orthorhombic Ti2Pd3 in Cmcm by PBEsol+DMFT at 600 K with a fixed double counting, paramagnetic → paramagnet's gap by DMFT 0.0 eV, mass enhancement by DMFT 1.21, electronic heat capacity coefficient γ by DMFT, per formula unit 10.9 mJ/(mol K²), instantaneous local moment by DMFT 1.627 μB, lasting local moment by DMFT 0.21 μB
(10-17)-oriented O3-NaTiO2 surface by DFT-r2SCAN → surface energy 0.97 J/m²
tetragonal Tm5Co2Ag in I4/mcm by DFT-r2SCAN (remark: 4f levels left out) → calculated band gap 0.00 eV
Ba3Ti2O7 in Fmm2 by DFT-r2SCAN → net moment 0.00 μB per atom
(110)-oriented pyrochlore Gd2Ru2O7 surface by DFT-r2SCAN → surface energy 1.41 J/m²
tetragonal ErMn2Ge2 in I4/mmm by DFT-r2SCAN → shear modulus 50 GPa, Young's modulus 125 GPa
Cu2SnS3 in Cc by r2SCAN+rVV10 → net moment 0.00 μB per atom
tetragonal gamma-LiAlO2 by DFT-r2SCAN → energy of formation -2.96 eV per atom [measured: formation enthalpy = -1190 kJ/mol (298 K, Kubaschewski's thermochemical tables)]